DFT results

We ran r²SCAN+D3(BJ) on Br2Cl2InO4Sc3 (Fmm2) and found that its Γ-point frequency of the computational cell's topmost phonon branch is 639.0 cm-1 and its Sc2O2ClBr–In2O2ClBr mixing energy (Pmm2 endmembers as reference) is 19.02 meV per atom. When ordered Sr0.25Ca0.75S (P4/mmm) is calculated with GGA-PBEsol, the c13 is 21.56 GPa, the c33 is 134.5 GPa, the c44 is 31.00 GPa, the Poisson's ratio νH in the Hill approximation is 0.227, the polycrystalline longitudinal elastic wave velocity vl is 6.136 km s⁻¹ and the S-wave velocity of the polycrystalline material is 3.647 km s⁻¹. When GePb (P3m1) is calculated with r²SCAN, the frequency of the lowest Γ-point optical mode (negative values denote imaginary frequencies) is 22.70 cm-1. We ran r²SCAN+D3(BJ) on S3SeSnTi (Pm) (at a pressure of 4 GPa) and found that its volume per atom is 20.1 Å3/atom. We ran HSE on ordered AgIn0.5Ga0.5SeTe (C2) ((001) plane strained biaxially by +2%) and found that its lattice parameter along the a axis is 9.064 angstrom, its b-axis lattice constant is 12.19 angstrom, its c-axis lattice parameter is 6.223 angstrom, its ρ is 5.581 g/cc, its mean distance to the closest neighbouring atom is 2.598 angstrom and its shortest Se–neighbor distance in the first coordination shell is 2.464 angstrom. When ordered PbZr0.5Ti0.5O3 (Pm) is calculated with GGA-PBEsol, the elastic-constant Debye temperature TD is 257.8 K. We ran r²SCAN0 on antifluorite Mg2Si ((111) plane strained biaxially by -1%) and found that its theoretical Eg^dir is 3.603 eV, its strain-induced change in total energy is 2.122 meV per atom and its average in-plane stress (tensile positive) is -1.544 GPa. Measurements on unstrained Mg2Si (Fm-3m) find a smallest direct gap of 2.17 eV (roughly, at 77 K, by reflectivity). When CrO8Sn2Ti (Immm) is calculated with GGA-PBEsol, the volume per atom is 11.0 Å3/atom. When CsRbCu4V2S8 (Pm) is calculated with HSE, the Γ-point frequency of the computational cell's topmost phonon branch is 495.7 cm-1 and the RbCu2VS4–CsCu2VS4 mixing energy (Ama2 endmembers as reference) is 0.822 meV per atom. We ran OFR2 on Ba2CrO5SV (I4mm) (remark: not the ground state) and found that its volume per atom is 13.6 Å3/atom. When ordered BaMg2PSb0.5As0.5 (I4mm) is calculated with r²SCAN, the volume per atom is 30.4 Å3/atom. When Pd2SnTi (I4/mmm) is calculated with PET-MAD-S 1.6 (machine-learned potential) (remark: without LO-TO splitting), the highest-frequency Γ mode without LO–TO splitting is 202 cm-1. We ran PET-OMAD-S (machine-learned potential) on InSe3Y (P2_1/m) (remark: without LO-TO splitting) and found that its highest-frequency Γ mode without LO–TO splitting is 237 cm-1. We ran MS2 on TaMo7 (I4/mmm) and found that its electronic density of states near the Fermi level (within about 0.2 eV) is 0.533 states/eV per atom. We ran HSE12+SOC on Lu5InWO12 (P1) and found that its theoretical Eg^dir is 4.786 eV. When Cs2RbGaF6 (R-3) is calculated with GGA-PBEsol, the electron effective mass is 0.45 m₀.